Computed values

| Formula | Space group | Case | Functional | Remark | Result | observed |
|---|---|---|---|---|---|---|
| TaNb2AsO10 | Pm, No. 6 | in the unit cell of TaNb2VO10 | r²SCAN | - | mean distance to the nearest neighbour 1.825 Å; mean distance from the As site to its 5 nearest neighbours 1.783 Å | - |
| Cd5HgS6 | Cm | - | PBE+D3 | - | hole mass (harmonic mean over directions) 0.240 m_e | - |
| Nb3Zn | Pmm2 | - | PBEsol | - | volume 16.8 Å³/atom | - |
| Pb3SiC2 | P3m1 | - | rev-vdW-DF2 | - | formation energy 0.79 eV/atom | - |
| rhombohedral double perovskite Ba2BiTaO6 | - | (0001)-plane biaxial strain: +2%, cell clamped out of plane | HSE06 | - | theoretical smallest direct gap 3.675 eV | Ba2BiTaO6 (R-3): band gap 3.2 eV (film, 40 nm, optical absorption) |
| ordered PtGe0.5Si0.5 | P21/m, No. 11 | - | MACE-MPA-0 (machine-learned potential) | - | shear modulus (Hill average) 56.27 GPa; Young's modulus (Hill average) 152.1 GPa; Poisson's ratio (Hill average) 0.352; longitudinal speed of sound in a polycrystal 4.389 km/s; transverse speed of sound in a polycrystal 2.099 km/s; elastic Debye temperature 279.1 K | - |
| ordered Sn0.75Ge0.25S0.25Se1.75 | - | freestanding sheet, biaxial in-plane strain ε = +2% | HSE06+D3(BJ) | doubtful | electron affinity 5.36 eV | - |
| Sb2WO6 | Aea2, No. 41 | biaxial ε_∥ = +2%, (010) plane | PBEsol | - | lattice constant a 5.420 Å; lattice constant b 16.39 Å; lattice constant c 5.528 Å; density 7.077 g/cm³; mean distance to the nearest neighbour 1.934 Å; shortest distance from Sb to its first shell of neighbours 2.046 Å | unstrained Sb2WO6 (tungstibite, P21212): density 6.9 g/cm³ (single crystal) |
| antiperovskite Mn3AlC | Pm-3m | on the lattice of Mn3GaC | WC | - | magnetic moment 0.74 μB/atom | unstrained Mn3AlC (cubic perovskite, Pm-3m): saturation moment per atom 0.75 μB |
| rock-salt CdS | Fm-3m, No. 225 | - | CHGNet 0.3.0 (machine-learned potential) | - | bulk modulus 75 GPa | CdS (P63mc): bulk modulus 59 GPa |
| ordered Hf0.25Zr0.75O2 | I-42m, No. 121 | under uniaxial strain of +1% in the [001] direction | PBE | - | volume 11.6 Å³/atom | - |
| HfTi3NbN5 (hafnium titanium niobium nitride) | R3m, No. 160 | - | LDA | doubtful: it includes the strain energy of another functional's geometry | formation energy -2.24 eV/atom | - |
| SnHgSTe | Pmm2 | on the lattice of PbHgSTe | r²SCAN | - | mean distance to the nearest neighbour 2.761 Å; mean distance from the Sn site to its 6 nearest neighbours 3.135 Å | - |
| YAlN2 | P3m1 | - | SCAN | - | electron effective mass 0.26 m_e | - |
| YNi2B2C | I4/mmm, No. 139 | under uniaxial strain of -1% in the [001] direction | PBEsol | - | theoretical band gap 0.00 eV | unstrained YNi2B2C (I4/mmm): band gap 0 eV (a metal, no gap) |
| CrFe3 | R-3m | - | PET-OMat-S (machine-learned potential) | not the ground state | bulk modulus 99 GPa | - |